## Sr2CuIn3 (Cm)
r²SCAN results
volume: 27.5 Å3/atom

## Ti3Sb (I4/mcm)
r²SCAN results
volume: 18.2 Å3/atom
expt.: Ti3Sb (Pm-3n): volume = 17.76 Å³/atom (diffraction)

## C13H16AgBrN2 (P-1)
r²SCAN+rVV10 results
volume: 10.1 Å3/atom

## Pr2H2SeS (P-3m1)
r²SCAN results
volume: 18.3 Å3/atom

## ScZr2Ni4Ge4 (Immm)
r²SCAN results
volume: 15.0 Å3/atom

## Ti2Nb6Mo (P-1)
r²SCAN results
volume: 17.5 Å3/atom

## Zr3Ir2PdZn2Al (Amm2)
r²SCAN results
volume: 17.1 Å3/atom

## Zn3MnS4 (P-43m)
r²SCAN results
volume: 20.1 Å3/atom

## Pr(ClO3)3·2H2O (P212121)
r²SCAN+rVV10 results
volume: 12.0 Å3/atom

## grandidierite MgAl3SiO6(BO3)
r²SCAN results
volume: 10.9 Å3/atom

## K3Cd2SbO6 (C2/m)
r²SCAN results
volume: 14.7 Å3/atom

## ScNbCoRu (F-43m)
r²SCAN results
volume: 15.5 Å3/atom

## Sr3AlP3 (Pnma)
r²SCAN+rVV10 results
volume: 26.1 Å3/atom

## Hf2Te3 (C2/m)
r²SCAN+rVV10 results
volume: 27.5 Å3/atom

## BaCa2YPd (P4/mmm)
r²SCAN results
volume: 37.6 Å3/atom

## PbCuF4 (I4/mcm)
r²SCAN results
volume: 14.7 Å3/atom